Computed values

## monoclinic ZrPd6Au2 intermetallic (C2/m), (100) slab, 4.2 Å film
DFT (PBEsol) results
density of states within about 0.2 eV of the Fermi level: 1.091 states/eV per atom

## orthorhombic ordered BaSe0.2S0.6Te0.2 (Imm2)
HSE06 hybrid DFT results
volume: 35.7 Å³ per atom

## MgAg2Zn (Fm-3m)
vdW-DF3-opt2 results
remark: doubtful: it includes the strain energy of another functional's geometry
energy of formation: -0.16 eV per atom

## monoclinic VTe2 (C2/m), sheet, 2 layers
HSE06+D3(BJ) results
remark: doubtful
work function: 4.95 eV
observed: VTe2 (P-3m1): work function = 4.7 eV (film, 1 layer, (001) face, 300 K, synchrotron photoemission)

## tetragonal ordered Mg0.8Zn0.2Cu (P4/mmm)
DFT-LDA results
density of states within about 0.4 eV of the Fermi level: 0.270 states/eV per atom

## monoclinic lanthanum yttrium sulfide LaY3S6 (P2_1/m)
HSE06 hybrid DFT results
calculated smallest direct gap: 1.892 eV

## CuPtF6 (P-1), V substituting for Pt, 1 in 6
HSE06 hybrid DFT results
remark: doubtful
net spin moment of the cell: 5 μB
largest spin moment on one atom: 0.939 μB

## AgTeI (C2/m), (110) surface, 11.7 Å film
LAK results
remark: doubtful
work function: 5.58 eV